First-principles data

HfZrCTe in P63mc / rev-vdW-DF2 (remark: doubtful: it includes the strain energy of another functional's geometry) / ΔEf -0.96 eV/atom
Au2ScBO4 in I-4, No. 82 / SevenNet-0 (machine-learned potential) (remark: without LO-TO splitting) / highest-frequency Γ mode without LO–TO splitting 847 cm-1
ScAgCuIn in F-43m, No. 216, biaxial ε∥ = -2%, (001) plane / PET-OMat-S (machine-learned potential) / strain-induced change in total energy 2.804 meV atom⁻¹ / avg. in-plane stress (+ = tension) -1.203 GPa
Sr2PtAl in R3m, No. 160 / PET-OMat-S (machine-learned potential) / ΔEf -0.67 eV/atom
PtAg2Au in P4/mmm, No. 123 / PET-OMAD-S (machine-learned potential) / highest phonon frequency at q = 0 for the cell used in the calculation 189.3 cm-1
Cu3Sn in I4/mmm, No. 139 / optB88-vdW / theoretical bandgap 0.00 eV; vs lab value: Cu3Sn (Cmcm): band gap = 0 eV (metallic, no gap)
Cd3Hg2Zn3S8 in P3m1, No. 156, under an applied pressure of 4.5 GPa / r2SCAN+SOC / cell volume per atom 21.8 Å3/atom
RuCu4Al3 in P3m1, No. 156 / MACE-MPA-0 (machine-learned potential) / cell volume per atom 13.5 Å3/atom
Nb3Zn2In in P4/mmm, No. 123, lattice fixed to that of Hf3Zn2In / DFT (r2SCAN) / theoretical bandgap 0.00 eV
MnCoNi10 in C2/m, No. 12 / MACE-MPA-0 (machine-learned potential) (remark: without LO-TO splitting) / highest-frequency Γ mode without LO–TO splitting 277 cm-1
SiH in P-3m1, No. 164 / HSE06+BSE / refractive index at λ = 589 nm from the Bethe–Salpeter equation 3.052
half-Heusler NbIrGe / r2SCAN50 / theoretical bandgap 3.67 eV
AlPSiS in P3m1, No. 156 / r2SCAN+rVV10 / theoretical bandgap 1.25 eV
LiNbO3-type ZnTiO3 in R3c / hybrid DFT (HSE06) / theoretical bandgap 4.61 eV; vs lab value: ZnTiO3 (R-3): band gap = 3.06 eV
Ba5SSe4 in Immm, No. 71 / PET-OMAD-S (machine-learned potential) / ΔEf -2.04 eV/atom
Ir4SbAs3Te4 in Cm, No. 8 / DFT (PBEsol) / average bond length from As to its 4 closest atoms 2.555 Å / average bond length from Sb to its 4 closest atoms 2.638 Å